NaCoO2 (sodium cobalt oxide) in P4/nmm, #129; HISS (remark: not the ground state); calculated E_gap: 3.58 eV
C15 TiCo2; HSE12; calculated E_gap: 0.00 eV
NaBiHf2O6 in Imm2, #44, +2% uniaxial strain along [001]; HSE06; calculated E_gap: 4.38 eV
SrLa3Al8 in P3m1; r2SCAN+SOC; calculated E_gap: 0.00 eV
Rh3In in I4/mmm; HSE06; calculated E_gap: 0.00 eV
pyrite palladium diselenide; HSE06; calculated E_gap: 0.00 eV [measured: PdSe2 (distorted pyrite-type orthorhombic, Pbca): band gap = 0.4 eV]
Zn2Cd4SeTe5 in P3m1, #156, +3% biaxial strain in the (0001) plane; PBEsol; calculated E_gap: 0.48 eV
BaLaRuO4 in I4mm, #107; PBEsol+SOC; calculated E_gap: 0.00 eV
SrCu2O4 in I41/a, #88; PBEsol; calculated E_gap: 0.75 eV
Ti2GaGe3 in Amm2, #38, +0.8% biaxial strain in the (001) plane; PBEsol+DMFT; calculated E_gap: 0.00 eV
ordered GaP0.6Sb0.4 in R3m, #160, +0.8% uniaxial strain along [11-20]; HISS; calculated E_gap: 0.73 eV
BGa3Al4N8 in P3m1; HSE06; calculated E_gap: 4.41 eV
CdZn2S3 in P3m1; GW (G0W0@PBE); calculated E_gap: 2.43 eV
Sc2Pt3Zn in P-3m1, #164; r2SCAN; calculated E_gap: 0.00 eV
VRe2 in I4/mmm, #139; HISS; calculated E_gap: 0.00 eV
ordered In0.5Al0.5P in I-42d, #122; r2SCAN; calculated E_gap: 2.00 eV [measured: In0.5Al0.5P (alloy, F-43m): smallest direct gap = 2.61 eV (film, 6e+17 carriers per cm³, p-type cladding layer in laser structure, photoreflectance)]
zinc blende gallium(III) arsenide in F-43m, #216; PBEsol; calculated E_gap: 0.42 eV [measured: band gap = 1.4 eV (zincblende)]
CdGeTeO6 in P312, #149; AM05; calculated E_gap: 2.09 eV
RbO3Cl in R3m, #160; WC; calculated E_gap: 4.61 eV
ordered In0.25Ga0.75N in Pm, #6; GW (G0W0@r2SCAN); calculated E_gap: 2.20 eV [measured: In0.25Ga0.75N (alloy, wurtzite, P63mc): band gap = 2.71 eV (film, spectroscopic ellipsometry)]
Zr2Zn2AlIn3 in Fmmm; r2SCAN; calculated E_gap: 0.00 eV
TaSi in I41md; HSE12s; calculated E_gap: 0.00 eV
MgCN2 (magnesium cyanamide) in R-3m, #166, -0.8% uniaxial strain along [11-20]; sX-LDA; calculated E_gap: 4.64 eV
Sn3Pb2SeTe4 in C2/m, #12; HSE06; calculated E_gap: 0.43 eV